{"formula": "Sr3CaSe8", "sg": "P2", "case": "+0.8% [001] uniaxial strain", "xc": "HSE06", "remark": "without LO-TO splitting", "top zone-centre optical mode [cm⁻¹]": 263}
{"formula": "Sr2NiCuSb2", "sg": "P-6m2", "case": "(0001) in-plane biaxial strain of -2.4%", "xc": "HSE06", "cell volume per atom [A^3/atom]": 25}
{"formula": "Li4RaSb2", "sg": "R-3m", "xc": "r2SCAN+rVV10", "ΔEf [eV per atom]": -0.9}
{"formula": "Cu2Si", "sg": "Immm", "xc": "r2SCAN+D3(BJ)", "ΔEf [eV per atom]": 0.0}
{"formula": "Zr2TaCN", "sg": "C2", "xc": "PBEsol", "bulk modulus B [GPa]": 231}
{"formula": "Nb5Cr", "sg": "P4/mmm", "xc": "PET-OMat-S (machine-learned potential)", "elastic tensor component C11 [GPa]": 251.0, "elastic tensor component C12 [GPa]": 148.3, "elastic tensor component C13 [GPa]": 142.6, "elastic tensor component C33 [GPa]": 248.9, "elastic tensor component C44 [GPa]": -6.85}
{"formula": "Ta2Nb7", "sg": "C2/m", "case": "(100) in-plane biaxial strain of -1%", "xc": "PBEsol", "remark": "without LO-TO splitting", "top zone-centre optical mode [cm⁻¹]": 206}
{"formula": "LaYTl2Te2S2", "sg": "P2/m", "xc": "PBEsol", "ΔEf [eV per atom]": -1.2}
{"formula": "Mn6AlGaN2", "sg": "Fm-3m", "xc": "rMS-RPBEl", "magnetic moment per atom [μ_B/atom]": 1.8}
{"formula": "CsNO2", "sg": "C2", "xc": "SevenNet-0+D3(BJ) (machine-learned potential)", "cell volume per atom [A^3/atom]": 24}
{"formula": "Na2MnSnBr6", "sg": "R3", "xc": "HISS", "maximum site-projected spin moment [μB]": 4.699}
{"formula": "Sn2HfGeN4", "sg": "Cm", "case": "+1% [010] uniaxial strain", "xc": "PET-MAD-S 1.6+D3(BJ) (machine-learned potential)", "strain energy Es [meV atom⁻¹]": 0.875, "uniaxial stress (tension positive) [GPa]": 1.839}
{"formula": "VCoGe", "sg": "P63/mmc", "case": "-0.8% biaxial strain in the (0001) plane", "xc": "WC", "calculated band gap [eV]": 0.0}
{"formula": "MgMoN2", "sg": "P63/mmc", "case": "-1.5% biaxial strain in the (10-10) plane", "xc": "rSCAN", "cell volume per atom [A^3/atom]": 9, "experimental value": "unstrained MgMoN2 (P63/mmc): volume 9.68 Å³/atom (298 K, diffraction)"}
{"formula": "InHHfF6", "sg": "P1", "xc": "WC", "calculated smallest direct gap [eV]": 4.472}
{"formula": "NaAcTe2", "sg": "P63/mmc", "xc": "r2SCAN", "me* [m_0]": 0.49}